DFT results

According to rVV10, monoclinic TiSn2Se6 (space group C2/m) (uniaxially strained by -1.2% along [010]) has a volume of 25.6 Å³/atom.
At the r2SCAN+rVV10 level, InGaTe3 (space group Cmc21) (+1.5% uniaxial strain along [100]) shows a volume of 32.3 Å³/atom.
According to HSE03, hexagonal AgCuCo2O4 (space group P-6m2) has a volume of 10.4 Å³/atom.
At the HSE06 hybrid DFT level, rhombohedral Hf2TiC2 (space group R-3m) shows a volume of 13.9 Å³/atom.
According to r2SCAN+rVV10, tetragonal Ag2CuSbTe4 (space group I-42m) (uniaxially strained by +1% along [100]) has a volume of 30.8 Å³/atom.
According to rev-vdW-DF2, cubic LiCu3TiS4 (space group P-43m) has a volume of 18.4 Å³/atom.
According to r2SCAN meta-GGA, InSnSb (space group F-43m) has a volume of 32.3 Å³/atom.
According to PET-MAD-S 1.6 (machine-learned potential), trigonal TlHgRhI6 (space group P312) has a volume of 40.1 Å³/atom.
At the HSE12 level, Sc2GaAlN4 (space group P4/mmm) (at 4.5 GPa) shows a volume of 10.0 Å³/atom.
According to PBEsol+D3, Na2Te (space group P4/nmm) has a volume of 28.5 Å³/atom. As measured, Na2Te (Fm-3m) has a volume of 32.42 Å³/atom (diffraction).
According to rev-vdW-DF2, Ba2Zn3Ag (space group R-3m) has a volume of 26.0 Å³/atom.
At the DFT (PBEsol) level, rhombohedral FrPtCl6 (space group R-3m) shows a volume of 29.5 Å³/atom.